Computed values

Q: What does optB88-vdW give for HfPdMnGa (space group F4̄3m)?
A: The density of states within about 0.2 eV of the Fermi level is 0.315 states/eV per atom and the mean Fermi velocity is 2.146 10⁵ m/s.

Task: estimate the LDA result for Zr₃NbMg₂C₂ (space group P3m1).
Answer: density of states within about 0.2 eV of the Fermi level 0.896 states/eV per atom

Task: estimate the SCAN result for LiYbSn (space group P6̄m2) (lattice fixed to that of LiYbPb).
Answer: density of states within about 0.2 eV of the Fermi level 0.426 states/eV per atom

Task: estimate the PBEsol result for CoPd₃ (space group Pmmn) (lattice fixed to that of CoNi₃).
Answer: density of states within about 0.2 eV of the Fermi level 0.899 states/eV per atom, spin polarisation near the Fermi level -57.93 % and largest spin moment on one atom 1.850 μB
As measured, unstrained CoPd3 (phase not stated) has an ordered moment of 2 μB (for Co, neutron diffraction).

Task: estimate the BLYP result for NiPt (space group Amm2).
Answer: density of states within about 0.2 eV of the Fermi level 1.644 states/eV per atom, spin polarisation near the Fermi level -71.74 % and largest spin moment on one atom 0.812 μB
Experimentally, Ni0.5Pt0.5 (alloy, Fm-3m) has an ordered moment of 0.28 μB (for Ni, magnetic diffuse neutron scattering).

Task: estimate the HSE06 result for ZrTa₅C₄ (space group P3m1).
Answer: density of states within about 0.2 eV of the Fermi level 0.457 states/eV per atom

Task: estimate the LDA result for Co₂C (space group Pnnm).
Answer: density of states within about 0.2 eV of the Fermi level 0.946 states/eV per atom

Task: estimate the r²SCAN-L result for Sr₄IrAg₃ (space group R3̄m).
Answer: density of states within about 0.2 eV of the Fermi level 0.539 states/eV per atom

Task: estimate the PBEsol result for Y₅N (space group R3̄m) (-2.25% [11̄00] uniaxial strain, lateral dimensions fixed).
Answer: density of states within about 0.2 eV of the Fermi level 1.010 states/eV per atom, energy relative to the unstrained cell 4.727 meV/atom and uniaxial stress, positive in tension -2.700 GPa

Q: What does r2SCAN give for Hf₃FeRh₂ (space group P4/mmm)?
A: The density of states within about 0.2 eV of the Fermi level is 0.662 states/eV per atom, the spin polarisation near the Fermi level is 20.38 % and the largest spin moment on one atom is 1.667 μB.

Task: estimate the PBEsol result for Cu₃Ge (space group Pm3̄m) (shear strain of +0.75% between the [001] and [110] directions).
Answer: density of states within about 0.2 eV of the Fermi level 0.310 states/eV per atom, mean Fermi velocity 9.816 10⁵ m/s, energy relative to the unstrained cell 0.176 meV/atom and shear stress 0.540 GPa

Task: estimate the rev-vdW-DF2 result for CrP₂Se₆ (space group R3) (+1.5% (0001) biaxial strain).
Answer: density of states within about 0.2 eV of the Fermi level 0.482 states/eV per atom, spin polarisation near the Fermi level 93.69 %, largest spin moment on one atom 2.429 μB, energy relative to the unstrained cell 2.546 meV/atom and mean in-plane stress, positive in tension 1.107 GPa